Simulation summary

Measurements on Pb4(BO3)2(SO4) (P21/c) find a volume of 14.55 Å³/atom (294 K, diffraction). r2SCAN+D3 predicts that Pb4(BO3)2(SO4) in P21/c has a V/N of 14.5 Å³/atom.
LAK predicts that C15 GdFe₂ has a V/N of 18.3 Å³/atom.
As measured, LiCaAlF6 (P-31c) has a volume of 11.57 Å³/atom (diffraction). r2SCAN0 predicts that LiCaAlF₆ in P-31c has a V/N of 11.4 Å³/atom.
Experimentally, KSi2P3 (C2/c) has a volume of 22.44 Å³/atom (296 K, diffraction). r2SCANh gives KSi₂P₃ in C2/c a V/N of 22.6 Å³/atom.
Experimentally, GeSe (Pnma) has a volume of 22.57 Å³/atom (diffraction). AM05 predicts that orthorhombic GeSe has a V/N of 22.4 Å³/atom.
Experimentally, CsBi3Se5 (Pnma) has a volume of 32.86 Å³/atom (293 K, diffraction). r2SCAN+D3 predicts that CsBi₃Se₅ in Pnma has a V/N of 32.4 Å³/atom.
Experiment gives ScAu (Pm-3m) a volume of 19.14 Å³/atom (diffraction). optB88-vdW gives CsCl-type ScAu a V/N of 19.5 Å³/atom.
Measurements on TmAu2 (I4/mmm) find a volume of 19.69 Å³/atom (diffraction). PBE+D3 gives TmAu₂ in I4/mmm a V/N of 19.7 Å³/atom.
Experimentally, GeO2 (P42/mnm) has a volume of 9.22 Å³/atom (diffraction). vdW-DF-cx gives rutile GeO2 in P42/mnm a V/N of 9.4 Å³/atom.
When AgSbO3 (Fd-3m) is measured, the volume is 13.44 Å³/atom (298 K, diffraction). revPBE+D3 gives AgSbO₃ in Fd-3m a V/N of 13.9 Å³/atom.
In experiments on AlCl3 (C2/m), the volume is 22.09 Å³/atom (diffraction). vdW-DF-cx predicts that AlCl₃ in C2/m has a V/N of 22.6 Å³/atom.
HSEsol predicts that 1T-CrTe2 in P-3m1 has a V/N of 25.1 Å³/atom.